First-principles data

* TiMg [R-3m, No. 166]: GGA-PBE mean Fermi velocity ⟨vF⟩ 2.584 10⁵ m/s
* Te [C2/m]: PBE+D3(BJ) mean Fermi velocity ⟨vF⟩ 8.955 10⁵ m/s, GH 10.42 GPa, Hill-averaged Young's modulus 29.22 GPa, Poisson's ratio (Hill) 0.402, isotropic aggregate VP 3.054 km/s, polycrystalline shear wave velocity 1.236 km/s; vs expt.: Te (A8, P3121): shear modulus = 16.67 GPa (approximate); Te (P3121): longitudinal speed of sound = 2610 m/s, or 2.61 km/s; Te (P3221): transverse speed of sound = 1.41 km/s (polycrystal, 98% dense, ultrasonic pulse-echo); Te (hexagonal, P3121): Young's modulus = 42 GPa, Poisson's ratio = 0.33
* ordered In0.5Ga0.5As [R-3m, No. 166]: GGA-PBE (remark: doubtful) mean Fermi velocity ⟨vF⟩ 7.809 10⁵ m/s
* MnCoPtCu [Pmmm, No. 47]: revPBE (remark: doubtful) mean Fermi velocity ⟨vF⟩ 2.859 10⁵ m/s
* Al2Sn [I4/mmm, No. 139], on the lattice of Al2Pb: GGA-PBE mean Fermi velocity ⟨vF⟩ 11.71 10⁵ m/s
* NiCu [Pm-3m]: GGA-PBE mean Fermi velocity ⟨vF⟩ 2.045 10⁵ m/s, maximum atom-resolved spin moment 0.202 μ_B
* elemental magnesium (Mg) [Im-3m, No. 229]: TPSS (remark: doubtful) mean Fermi velocity ⟨vF⟩ 10.92 10⁵ m/s
* NaRhO2 [R-3m]: GGA-PBEsol mean Fermi velocity ⟨vF⟩ 1.522 10⁵ m/s
* B2 TiRh: GGA-PBEsol (remark: doubtful) mean Fermi velocity ⟨vF⟩ 3.240 10⁵ m/s
* CuTlO2 [R-3m, No. 166], on the lattice of NaTlO2: GGA-PBE mean Fermi velocity ⟨vF⟩ 2.076 10⁵ m/s, maximum atom-resolved spin moment 0.064 μ_B
* Au2PdIn [P3m1, No. 156]: GGA-PBE (remark: doubtful) mean Fermi velocity ⟨vF⟩ 7.604 10⁵ m/s
* AgScO2 [P4/mmm, No. 123]: optB86b-vdW mean Fermi velocity ⟨vF⟩ 2.168 10⁵ m/s
* TiTaRu2 [Fm-3m, No. 225]: r²SCAN mean Fermi velocity ⟨vF⟩ 3.557 10⁵ m/s
* NiAl2 [P-3m1, No. 164], -0.8% uniaxial strain along [0001]: optB88-vdW (remark: doubtful) mean Fermi velocity ⟨vF⟩ 5.887 10⁵ m/s
* AgTe2Se [I4/mmm, No. 139]: r²SCAN mean Fermi velocity ⟨vF⟩ 8.106 10⁵ m/s
* PdPtPI [P3m1, No. 156]: GGA-PBE (remark: doubtful) mean Fermi velocity ⟨vF⟩ 2.967 10⁵ m/s